First-principles data

InAgZr$_6$ (space group Pm$\bar{3}$), V$_\text{In}$[0] defect, supercell size: 32 atoms, reference: pure elements | DFT (r2SCAN) | E$_{form}$ 4.04 eV
RhV$_2$C (space group R3m) | MACE-MPA-0 (machine-learned potential) | modulus of rigidity (Hill average) 80.09 GPa | VRH Young's modulus 212.3 GPa | c$_{11}$ 331.3 GPa | c$_{12}$ 140.1 GPa | c$_{13}$ 136.1 GPa | c$_{33}$ 340.6 GPa
Cu$_4$NiPtCo$_2$(11$\bar{2}$0) (space group P3m1), 3.8 Å thick | hybrid DFT (HSE06) | net spin moment 0.69 μ_B/atom
CuGa3AsPTe2 (space group I212121) | PET-MAD-S 1.6+D3(BJ) (machine-learned potential) | aggregate shear-wave velocity V$_S$ 2.495 km/s | Θ$_D$ (elastic) 286.9 K
aluminium (Al) (space group I4/mmm), Ir$_\text{Al}$ defect, Ir doping level: 3.12% | DFT-PBEsol | a-axis length 2.820 Å | c lattice constant 3.989 Å | average distance from the dopant site to its 12 nearest neighbors 2.763 Å | volume change per atom -1.898 %
Ca3Mg2In3 (space group Immm), (010) surface, 7.4 Å film | r²SCAN+D3(BJ)-ATM (remark: doubtful) | density of states N(E) averaged over approximately E$_F$ ± 0.2 eV 0.761 states/eV per atom
PtRh$_2$V (space group Ama2), Vac$_\text{Rh}$[0] defect (next to 4 Pt, 4 Rh and 4 V), supercell of 32 atoms | r²SCAN+SOC | density of states N(E) averaged over approximately E$_F$ ± 0.4 eV 0.795 states/eV per atom
TaAsTe(001) (space group Immm), 19.3 Å thick | hybrid DFT (HSE06) (remark: doubtful: it includes the strain energy of another functional's geometry) | specific surface energy 1.27 J m-2
Zn$_2$AgPd(110) (space group Fm$\bar{3}$m), 6.5 Å thick | HISS | theoretical bandgap 0.00 eV
Ga$_2$CoIr(110) (space group P4/mmm), 8.3 Å thick | r²SCAN+rVV10 | density of states N(E) averaged over approximately E$_F$ ± 0.2 eV 0.415 states/eV per atom | electron spin polarization in an energy window around E$_F$ -15.08 % | maximum local spin moment 1.100 Bohr magnetons
CuAg$_2$ (space group P$\bar{3}$m1), Au$_\text{Ag}$ defect (site 2 of 3), 1/24 substitution | DFT (r2SCAN) | substitution energy E$_{sub}$ -0.23 eV
TaBiBa$_2$O$_6$ (space group R$\bar{3}$) | DD-RSH-CAM | theoretical largest spacing between adjacent energy levels near the Fermi level 4.337 eV | theoretical HOMO-LUMO gap 4.337 eV; vs measured: TaBiBa2O6 (R-3): band gap 3.2 eV (film, 40 nm, optical absorption)
Ti4TaRu3Cu2 (space group Cm), neutral Ru-on-Ti antisite (site 3 of 4), 30-atom cell, from the pure elements | DFT (r2SCAN) | E$_{form}$ 1.33 eV
MoCr$_2$S$_2$Se$_4$ (space group P3m1) | hybrid DFT (HSE06) (remark: doubtful: a missing or small moment may come from starting with too little spin, or none) | theoretical bandgap 1.02 eV
hcp Co (space group P63/mmc), Al substituting for Co, 1 in 36 | MGGAC | density of states N(E) averaged over approximately E$_F$ ± 0.4 eV 0.867 states/eV per atom | electron spin polarization in an energy window around E$_F$ -68.62 % | maximum local spin moment 1.883 Bohr magnetons
V$_5$BGe$_3$ (space group P6$_3$/mcm), Ga$_\text{B}$ defect, 1/4 substitution | HSE12s | density of states N(E) averaged over approximately E$_F$ ± 0.4 eV 0.454 states/eV per atom
Li4IrO4 (space group I4/m), (101) surface, 9.8 Å film | TASK (remark: not the ground state) | maximum local spin moment 1.901 Bohr magnetons
Fe2Pt (space group Pnma), neutral B interstitial, 24-atom cell, Fe-rich | DFT (r2SCAN) | E$_{form}$ 0.88 eV
Bi$_2$Ca$_2$O$_7$ (space group Imma), Sb$_\text{Bi}$ defect (site 1 of 2), 1/8 substitution | MS-B86bl (remark: doubtful: it includes the strain energy of another functional's geometry) | substitution energy E$_{sub}$ -2.44 eV
RhNb(100) (space group Pmma), 20.4 Å thick | DFT (LDA) | density of states N(E) averaged over approximately E$_F$ ± 0.2 eV 0.793 states/eV per atom
corundum-type diindium trioxide, substitutional vanadium impurity at the indium site, 1/16 substitution | hybrid DFT (HSE06) | theoretical largest spacing between adjacent energy levels near the Fermi level 1.464 eV | theoretical HOMO-LUMO gap 1.462 eV | net magnetic moment of the simulation cell (spin only) 2 Bohr magnetons | maximum local spin moment 1.686 Bohr magnetons; vs measured: undoped In2O3 (corundum (α), R-3c): optical gap 3.7 eV
AlGa$_7$Te$_4$Se$_4$ (space group P3m1), Pb$_\text{Ga}$ defect (site 5 of 7), 1/21 substitution | DFT (LDA) (remark: doubtful) | net magnetic moment of the simulation cell (spin only) 0.237 Bohr magnetons | maximum local spin moment 0.071 Bohr magnetons
ScMo2Al2In2 (space group Imm2) | MACE-MPA-0 (machine-learned potential) | V/N 18.5 A^3/atom
Al$_2$In$_2$AsSb$_3$ (space group P$\bar{4}$m2) | M11 | theoretical largest spacing between adjacent energy levels near the Fermi level 4.592 eV | theoretical HOMO-LUMO gap 4.592 eV
Ta$_3$Ti$_3$GeSi$_2$ (space group P$\bar{6}$2m) | PET-MAD-S 1.6 (machine-learned potential) | formation enthalpy -0.62 eV/atom
Ti$_2$ZrGeO$_8$(100) (space group Cmm2), 9.7 Å thick | BEEF-vdW | CBM depth below vacuum 6.25 eV
InAgMg$_2$Te$_4$ (space group I$\bar{4}$2m), Ga$_\text{In}$ defect, 1/4 substitution | PBEsol+D3(BJ) (remark: doubtful: it includes the strain energy of another functional's geometry) | substitution energy E$_{sub}$ -0.06 eV
In$_{12}$Ni$_3$Co (space group Amm2) | DFT-PBEsol | excess enthalpy over a mechanical mixture of P42/mnm CoIn$_3$ and P42/mnm NiIn$_3$ 1.740 meV/atom
Al$_2$SrAs$_2$(11$\bar{2}$0) (space group P6$_3$/mmc), 8.0 Å thick | r²SCAN+D3(BJ)-ATM | ionization energy 3.58 eV
Mo$_8$W$_2$Nb(110) (space group C2/m), 8.3 Å thick | vdW-DF2 (remark: doubtful: it includes the strain energy of another functional's geometry) | specific surface energy 2.66 J m-2
Co$_6$BGe$_2$ (space group P$\bar{6}$2m), Co$_\text{Ge}$[0] defect, supercell of 27 atoms | HLE17 | density of states N(E) averaged over approximately E$_F$ ± 0.4 eV 0.808 states/eV per atom | electron spin polarization in an energy window around E$_F$ -68.07 % | net magnetic moment of the simulation cell (spin only) 25.24 Bohr magnetons | maximum local spin moment 1.719 Bohr magnetons
Sn$_2$GaLa$_6$(10$\bar{1}$0) (space group P$\bar{6}$2m), 14.1 Å thick | AM05 | density of states N(E) averaged over approximately E$_F$ ± 0.2 eV 1.265 states/eV per atom